First-principles data

compound & symmetry & case & functional & remark & result & experimental value \\
\hline
PdPt3Si4 & Amm2 & Co substituting for Pt (site 2 of 2), 16.7% Co & PBEsol & - & DOS within ~0.4 eV of E_F 0.154 states/eV per atom & - \\
tetragonal TaWCo6 & P4/mmm, No. 123 & iron at the tungsten position (FeW), 1 in 4 & PBEsol & - & DOS within ~0.4 eV of E_F 1.067 states/eV per atom; electron spin polarization in an energy window around E_F 4.43 %; net μ_spin per cell 5.75 μB; maximum local spin moment 2.712 μB & - \\
orthorhombic NaLiBa2Ca4N2 & Amm2, No. 38 & - & PBE+D3(BJ) & - & DOS within ~0.4 eV of E_F 0.675 states/eV per atom & - \\
Sm-type lithium & - & neutral vacancy (VLi) (site 2 of 2), 48-atom cell & PBEsol & - & DOS within ~0.4 eV of E_F 0.473 states/eV per atom & - \\
MnCuIn4 & I422 & - & PBE & not the ground state & DOS within ~0.4 eV of E_F 0.594 states/eV per atom; electron spin polarization in an energy window around E_F -22.62 %; maximum local spin moment 2.836 μB & - \\
tetragonal LaMn2Si2 & I4/mmm, No. 139 & under -1.5% of biaxial strain in the (001) plane & PBEsol & - & DOS within ~0.4 eV of E_F 0.673 states/eV per atom; electron spin polarization in an energy window around E_F -11.11 %; maximum local spin moment 1.778 μB & unstrained LaMn2Si2 (I4/mmm): ordered moment = 2.4 μB (for Mn, roughly, the total moment in a canted structure, at 2 K, by neutron diffraction) \\
orthorhombic CuInAl & Amm2, No. 38 & mercury at the indium position (HgIn) (next to 9 Al, 4 Cu and 2 In), 25% Hg & optB88-vdW & - & DOS within ~0.4 eV of E_F 0.349 states/eV per atom & - \\
BaSrSi4 & P2/m & K substituting for Ba, 1 in 4 & PBEsol & - & DOS within ~0.4 eV of E_F 0.287 states/eV per atom & - \\
cubic Ta3Nb & Fm-3m, No. 225 & lithium at the tantalum position (LiTa) (next to 4 Nb and 4 Ta), 1 in 24 & PBEsol & - & DOS within ~0.4 eV of E_F 1.211 states/eV per atom & - \\
monoclinic Ti2GeSi3 & P2, No. 3 & niobium at the titanium position (NbTi) (next to 2 Ge and 8 Si), 6.25% Nb & PBE & - & DOS within ~0.4 eV of E_F 0.323 states/eV per atom & - \\
C15 HfZn2 & - & neutral hafnium vacancy defect (VHf), 24-atom cell & r2SCAN & - & DOS within ~0.4 eV of E_F 0.691 states/eV per atom & - \\
trigonal MgAl2 & P-3m1, No. 164 & neutral aluminum vacancy defect (VAl), 27-atom cell & LDA & - & DOS within ~0.4 eV of E_F 0.384 states/eV per atom & - \\
monoclinic Sn2Si3 & Cm, No. 8 & neutral silicon vacancy defect (VSi) (site 1 of 6), 30-atom cell & PBEsol & - & DOS within ~0.4 eV of E_F 0.224 states/eV per atom & - \\
trigonal Hf3TaSe7Te & P3m1, No. 156 & rhenium at the tantalum position (ReTa), 1 in 4 & PW91 & - & DOS within ~0.4 eV of E_F 0.222 states/eV per atom & - \\
tetragonal FeCo8Se6S2 & I4/mmm, No. 139 & - & PBE & - & DOS within ~0.4 eV of E_F 0.552 states/eV per atom & - \\
cubic yttrium dialuminide (YAl2) & Fd-3m, No. 227 & - & PBEsol & doubtful & DOS within ~0.4 eV of E_F 0.509 states/eV per atom & - \\